crystal	space group	system	method	computed band gap [eV]	measured
Ni (nickel)	-	(001)-oriented film, thickness ~9 Å, Pd replacing the outermost Ni atoms	DFT-PBEsol	0.0	-
ScAl2GaO6	Cm	-	DFT-PBEsol	3.8	-
HfO2 (hafnium oxide)	P-3m1	2D form, 3-layer	HSE06@PBE	6.4	bulk HfO2 (phase not stated): band gap = 5.6 eV
antifluorite sodium sulfide(110)	-	13.9 Å thick	HSE06@PBE	3.2	-
RuIrO4(010)	Cmmm	12.6 Å thick	DFT-PBEsol	0.0	-
Ag2CuSn(100)	P2_1/m	4.9 Å thick	r2SCAN+SOC	0.0	-
CdZnSSe	P3m1	(11-20) surface, 4.0 Å film	PBE0@PBE	4.3	Cd0.5Zn0.5S0.5Se0.5 (wurtzite, P63mc): band gap = 2.43 eV (film, 300 K, optical transmission)
In5GaAl2Sb8	Imm2	-	DFT (LDA)	0.0	-
low quartz (silica)	-	(0001) surface, 7.3 Å thick	DFT-HSE06	5.1	bulk SiO2 (quartz, P3121): band gap = 9.0 eV (approximate)
Bi3SbTe6	Pm	2D form, 2-layer	DFT-HSE06	0.8	-
InTe (indium monotelluride)	-	2D form	DFT-r2SCAN	2.0	-
GeSi4(100)	C2/m	16.9 Å layer with hydrogen surface passivation	DFT-PBEsol	0.8	Si0.8Ge0.2 (alloy, amorphous): optical gap = 1.62 eV (film, hydrogenated (a-Si1-xGex:H), glow discharge)
Ba2TiSnO6	Fm-3m	-	HSE03	4.6	-
Ta2VNb3C6	C2/m	-	DFT-PBEsol	0.0	-
Y4P2S3	P-43m	-	GW (G₀W₀@PBE)	0.7	-
K3TaNb2O9	Amm2	-	DFT-r2SCAN	2.4	-